Calculated properties

tetragonal Sn2HfRuO6 [P4/mmm] by WC => net magnetic moment μ 0.09 Bohr magnetons per atom
VSSe, two-dimensional structure, +1% in-plane biaxial strain by BLYP => net magnetic moment μ 0.33 Bohr magnetons per atom
MnFe5 [P-3m1], -1.5% biaxial strain in the (0001) plane by GGA-PBEsol => net magnetic moment μ 1.87 Bohr magnetons per atom
L12 triiron aluminide, ferromagnetic order by AM05 => net magnetic moment μ 1.71 Bohr magnetons per atom [experiment: Fe3Al (Fm-3m): saturation moment per atom 1.3 μB]
tetragonal Mn2Pd3Ni3 [P-4m2] by r²SCAN => net magnetic moment μ 1.36 Bohr magnetons per atom
Re3Se5S, two-dimensional structure by GGA-PBE => net magnetic moment μ 0.14 Bohr magnetons per atom
cubic iron aluminate (FeAl2O4) [Fd-3m], uniaxial strain ε = -2% along [110] by GGA-PBE => net magnetic moment μ 0.00 Bohr magnetons per atom
post-perovskite calcium iridate by GGA-PBE => net magnetic moment μ 0.00 Bohr magnetons per atom [experiment: saturation moment per atom 0.008 μB (polycrystal, 5 K, SQUID magnetometry)]
monoclinic BiVTe4 [P2/m], -1.2% (001) biaxial strain by GGA-PBEsol => net magnetic moment μ 0.14 Bohr magnetons per atom
Cr4CN3 [Pmmm] by GGA-PBEsol => net magnetic moment μ 0.81 Bohr magnetons per atom
trigonal Hf10MnSn7 [P-31m] by GGA-PBE => net magnetic moment μ 0.00 Bohr magnetons per atom
Ni4N [Pm-3m], +0.5% biaxial strain in the (110) plane by r²SCAN => net magnetic moment μ 0.39 Bohr magnetons per atom
cubic mercury chromium sulfide (HgCr2S4) [Fd-3m] by GGA-PBE => net magnetic moment μ 0.86 Bohr magnetons per atom [experiment: saturation moment per atom 0.8571 μB (2 K, SQUID magnetometry)]
triclinic GdTeO3F [P-1] by PBE+U => net magnetic moment μ 1.17 Bohr magnetons per atom
orthorhombic CuFe2Sn2 [Pmma] by GGA-PBE => net magnetic moment μ 0.78 Bohr magnetons per atom
rock-salt chromium nitride by GGA-PBE (remark: not the ground state) => net magnetic moment μ 1.32 Bohr magnetons per atom
L11 NiCu by GGA-PBEsol => net magnetic moment μ 0.09 Bohr magnetons per atom
tetragonal ZnCuO2 [P4/mmm], lattice fixed to that of ZnCdO2 by GGA-PBEsol => net magnetic moment μ 0.00 Bohr magnetons per atom
NaCl-type gadolinium bismuthide, biaxially strained by +1.6% in the (111) plane, cell otherwise fixed by r2SCAN+D4 => net magnetic moment μ 3.50 Bohr magnetons per atom
monoclinic manganese(II) bromide (MnBr2) [C2/m], biaxially strained by +1.6% in the (001) plane, cell otherwise fixed by LDA+U => net magnetic moment μ 0.00 Bohr magnetons per atom
trigonal MnFe2Ni9 [P-3m1], -3% (0001) biaxial strain by GGA-PBE => net magnetic moment μ 1.17 Bohr magnetons per atom
cubic GdNi2 [Fd-3m] by GGA-PBEsol => net magnetic moment μ 0.00 Bohr magnetons per atom [experiment: saturation moment per atom 2.37 μB (cubic, low temperature, magnetization)]
CoVS2Br2, two-dimensional structure, +2.25% in-plane biaxial strain by PBE+U => net magnetic moment μ 0.33 Bohr magnetons per atom
orthorhombic Sr3Fe4Ni2Ge6 [Immm] by GGA-PBE => net magnetic moment μ 0.00 Bohr magnetons per atom